First-principles data

compound  symmetry  system  expt.  theory  remark  result
Cd4Ag4Bi3Sb  I4mm  -  -  DFT (r2SCAN)  -  V/N 24.1 Å³ per atom
LiGaS2  I-42d  -  LiGaS2 (Pna21): volume 19.90 Å³/atom (diffraction)  DFT (LDA)  -  V/N 19.3 Å³ per atom
HgMoF6  R-3m  -  -  DFT (LDA)  doubtful: it includes the strain energy of another functional's geometry  E_form -2.31 eV/atom
TiIrCu4  F-43m  -1.2% (001) biaxial strain  -  hybrid DFT (HSE06)  -  density of states within about 0.2 eV of the Fermi energy 0.642 states/eV per atom; strain energy per atom 3.867 meV atom⁻¹; average in-plane normal stress (+ tensile, − compressive) -4.070 GPa
La3Rh2ZnGa2  Cm  -  -  HSE12s  -  density of states within about 0.4 eV of the Fermi energy 0.615 states/eV per atom
PdPt5  C2/m  at 5 GPa  -  SG4  -  calculated energy band gap 0.00 eV
Ca2CdPSb  Cmc21  -  -  DFT (r2SCAN)  doubtful  CBM effective mass 0.31 mₑ
LuTaO4  I41/a  -  LuTaO4 (phase not stated): density 9.75 g/cm³  hybrid DFT (HSE06)  -  crystal density 9.689 g/cm^3; mean nearest-neighbour (NN) spacing 1.949 Å; lattice parameter along the a axis 5.153 Å; length of lattice vector c 10.84 Å; average Ta-site bond length (4 nearest neighbors) 1.878 Å
Ca2CoNi3  C2/m  -  -  hybrid DFT (HSE06)  -  density of states within about 0.4 eV of the Fermi energy 0.324 states/eV per atom; spin polarization near the Fermi level -19.46 %; largest atomic spin magnetic moment 1.912 μ_B
Hf5RhRu4  P4/mmm  +2% (001) biaxial strain  -  PET-OMat-S (machine-learned potential)  -  strain energy per atom 15.52 meV atom⁻¹; average in-plane normal stress (+ tensile, − compressive) 7.168 GPa
Nb2VReS8  Imm2  -  -  HSE06+D3(BJ)  -  density of states within about 0.4 eV of the Fermi energy 0.318 states/eV per atom
K2PdF3Cl  Amm2  -  -  DFT (LDA)  -  median photon energy hν for optical transitions 8.859 eV
TaTiRu3Co3  P-4m2  -  -  SevenNet-0 (machine-learned potential)  -  E_form -0.22 eV/atom
Cs2PbF2Br2Cl2  Fmmm  -  -  PET-MAD-S 1.6 (machine-learned potential)  without LO-TO splitting  highest phonon wavenumber at q = 0 (without LO–TO splitting) 439 cm⁻¹
SrCu2Se4  I41/a  +1.2% (001) biaxial strain  -  DFT (r2SCAN)  -  calculated energy band gap 0.00 eV
L10 FeNi  -  -1.2% uniaxial deformation along [001]  unstrained Fe0.5Ni0.5 (alloy, Fm-3m): saturation moment per atom 1.56 μB (single crystal, 300 K, disordered, volume magnetization)  r²SCAN-L  -  magnetic moment 1.65 Bohr magnetons per atom